Computed values

According to r²SCANh, iseite (Mn2Mo3O8) has a largest atomic moment of 4.16 μB, a magnetisation of 0.00 T and a lead of parallel spins over the best other order of -17 meV per magnetic atom. Experimentally, Mn2Mo3O8 (P63mc) has an ordered moment of 4.2 μB (for Mn, with the two Mn sites' moments constrained to be equal, at 2 K, by neutron diffraction, on a powder).
At the r²SCAN+U level, Ag2NiTeO5 (space group C2/m) (remark: the magnetic order is undecided) shows a largest atomic moment of 1.68 μB, a magnetisation of 0.00 T and a lead of parallel spins over the best other order of -1 meV per magnetic atom.
According to r²SCAN+U, ordered K0.5Na0.5NiO2 (space group P1) has a largest atomic moment of 0.92 μB, a magnetisation of 0.00 T and a lead of parallel spins over the best other order of -18 meV per magnetic atom.
At the DFT-r2SCAN level, Na3GaV2O4 (space group R-3m) shows a largest atomic moment of 1.50 μB, a magnetisation of 0.00 T, a size of the spin polarisation at Fermi level of 0.00 % and a lead of parallel spins over the best other order of -41 meV per magnetic atom.
At the DFT-r2SCAN level, ScMnPd2 (space group P4/mmm) shows a largest atomic moment of 4.23 μB, a magnetisation of 0.00 T, a size of the spin polarisation at Fermi level of 0.00 % and a lead of parallel spins over the best other order of -15 meV per magnetic atom.
At the DFT-r2SCAN level, Lu4CON2 (space group R-3m) (remark: the magnetic order is undecided) shows a largest atomic moment of 0.24 μB, a magnetisation of 0.00 T, a size of the spin polarisation at Fermi level of 0.00 % and a lead of parallel spins over the best other order of -10 meV per magnetic atom.
According to DFT-r2SCAN, LiCa3O (space group Pm-3m) has a largest atomic moment of 0.15 μB, a magnetisation of 0.00 T, a size of the spin polarisation at Fermi level of 0.00 % and a lead of parallel spins over the best other order of -4 meV per magnetic atom.
At the r²SCAN+U level, NiTcO3 (space group R-3) (remark: the magnetic order is undecided) shows a largest atomic moment of 1.64 μB, a magnetisation of 0.00 T and a lead of parallel spins over the best other order of -175 meV per magnetic atom.
According to DFT-r2SCAN, MnCoRhSi (space group F-43m) has a largest atomic moment of 3.46 μB, a magnetisation of 1.20 T, a size of the spin polarisation at Fermi level of 96 % and a lead of parallel spins over the best other order of 203 meV per magnetic atom.
At the r²SCAN+U level, LiPdCrO4 (space group P4122) shows a largest atomic moment of 2.39 μB, a magnetisation of 0.00 T and a lead of parallel spins over the best other order of -18 meV per magnetic atom.
At the DFT-r2SCAN level, KRuO3 (space group Pm-3m) shows a largest atomic moment of 1.22 μB, a magnetisation of 0.00 T and a lead of parallel spins over the best other order of -209 meV per magnetic atom.
According to DFT-r2SCAN, Fe2Co3Al (space group I4/mmm) has a largest atomic moment of 3.05 μB, a magnetisation of 1.70 T, a size of the spin polarisation at Fermi level of 100 % and a lead of parallel spins over the best other order of 166 meV per magnetic atom.
According to r²SCAN+U, CuHfO3 (space group P21/c) (remark: the magnetic order is undecided) has a largest atomic moment of 0.70 μB, a magnetisation of 0.21 T and a lead of parallel spins over the best other order of 0.0 meV per magnetic atom.
According to DFT-r2SCAN, antiperovskite Co4N has a largest atomic moment of 2.15 μB, a magnetisation of 1.58 T, a size of the spin polarisation at Fermi level of 78 % and a lead of parallel spins over the best other order of 120 meV per magnetic atom. In experiments on Co4N (Pm-3m), the ordered moment is 1.43 μB (film, for Co, 300 K, XMCD).
At the r²SCAN+rVV10 level, CaYbSi (space group F-43m) (remark: the magnetic order is undecided) shows a largest atomic moment of 0.14 μB, a magnetisation of 0.01 T and a lead of parallel spins over the best other order of 1 meV per magnetic atom.
At the r²SCAN+U level, Ni4TaNb4Sb3O24 (space group P1) shows a largest atomic moment of 1.71 μB, a magnetisation of 0.00 T and a lead of parallel spins over the best other order of -4 meV per magnetic atom.
According to DFT-r2SCAN, CaMnSiS4 (space group Pmn21) has a largest atomic moment of 4.17 μB, a magnetisation of 0.00 T and a lead of parallel spins over the best other order of -6.2 meV per magnetic atom.
According to DFT-r2SCAN, BaLa2Mn4As4O2 (space group I4/mmm) has a largest atomic moment of 3.92 μB, a magnetisation of 0.00 T and a lead of parallel spins over the best other order of -469 meV per magnetic atom.
According to DFT-r2SCAN, Li4NiH4 (space group P42/n) has a largest atomic moment of 0.66 μB, a magnetisation of 0.00 T and a lead of parallel spins over the best other order of -47 meV per magnetic atom.
At the r²SCAN+U level, GeV(BO3)2 (space group R-3) shows a largest atomic moment of 2.32 μB, a magnetisation of 0.00 T and a lead of parallel spins over the best other order of -4 meV per magnetic atom.
At the DFT-r2SCAN level, Sr3Ru2O7 (space group Ccce) (remark: the magnetic order is undecided) shows a largest atomic moment of 1.12 μB, a magnetisation of 0.30 T, a size of the spin polarisation at Fermi level of 100 % and a lead of parallel spins over the best other order of 1 meV per magnetic atom.
According to r²SCAN+U, Cs3NiO3 (space group Pbca) (remark: the magnetic order is undecided) has a largest atomic moment of 1.84 μB, a magnetisation of 0.00 T and a lead of parallel spins over the best other order of 0.0 meV per magnetic atom.
According to DFT-r2SCAN, Mg2IrTcO6 (space group R3) has a largest atomic moment of 1.48 μB, a magnetisation of 0.22 T, a size of the spin polarisation at Fermi level of 100 % and a lead of parallel spins over the best other order of 12 meV per magnetic atom.
According to r²SCAN+U, Co4B6O13 (space group I-43m) has a largest atomic moment of 2.52 μB, a magnetisation of 0.00 T and a lead of parallel spins over the best other order of -13 meV per magnetic atom.